First-principles data

1. Cs2NaLaCl6 [P4/mmm], at 8 GPa: GGA-PBEsol calculated smallest direct gap 3.790 eV
2. MgGeSn2O6 [R3]: rev-vdW-DF2 formation energy -1.85 eV per atom
3. CdZn2O3 [Imm2], +1.5% biaxial strain in the (001) plane: PET-MAD-S 1.6 (machine-learned potential) lowest optical phonon at the zone centre (negative if imaginary) 85.67 cm⁻¹
4. PbSi7C8 [P3m1]: GFN1-xTB (tight binding) volume 11.9 Å³ per atom
5. Rb3Ag3Bi2 [P-6m2]: r²SCAN formation energy 0.06 eV per atom
6. Ni2MnGa [Fm-3m], +0.75% uniaxial strain along [111]: GGA-PBEsol magnetic moment 1.01 μB per atom; vs measured: unstrained Ni2MnGa (Fm-3m): saturation moment per atom 1.05 μB
7. HfSSe [P3m1], +0.5% biaxial strain in the (0001) plane: PBE+D3(BJ) volume 23.0 Å³ per atom
8. CaCuP [P63/mmc], +3% uniaxial strain along [0001], other dimensions held: r²SCAN density of states within about 0.2 eV of the Fermi level 0.133 states/eV per atom, energy relative to the unstrained cell 5.462 meV/atom, uniaxial stress, positive in tension 3.111 GPa
9. GaAs [P63/mmc]: GFN1-xTB (tight binding) volume 19.8 Å³ per atom; vs measured: GaAs (F-43m): volume 22.59 Å³/atom (diffraction)
10. Pb3SnTi2O9 [P4/mmm]: B3LYP calculated band gap 3.28 eV
11. GaAl3N4 [P3m1], -1.6% uniaxial strain along [0001]: GGA-PBEsol lattice constant a 3.141 Å, lattice constant c 9.920 Å, density 4.051 g/cm³, mean distance to the nearest neighbour 1.894 Å, shortest distance from Ga to its first shell of neighbours 1.921 Å, longest distance from Ga to its first shell of neighbours 1.953 Å
12. Nd2Mn2In [P4/mbm]: GGA-PBE lattice constant a 7.559 Å, lattice constant c 4.159 Å
13. ZnSiN2 [R3m], -0.75% uniaxial strain along [11-20]: GGA-PBEsol mean transverse strain 0.200 %
14. cubic SrNbO3, -1% biaxial strain in the (001) plane: GGA-PBE density of states within about 0.2 eV of the Fermi level 0.246 states/eV per atom, energy relative to the unstrained cell 3.199 meV/atom, mean in-plane stress, positive in tension -3.770 GPa
15. TiTa2Nb3N6 [P3m1], +0.8% biaxial strain in the (0001) plane: PET-MAD-S 1.6 (machine-learned potential) volume 10.8 Å³ per atom
16. SrEu3O4 [Pm-3m]: MACE-MPA-0 (machine-learned potential) (remark: without LO-TO splitting) highest zone-center phonon 283 cm⁻¹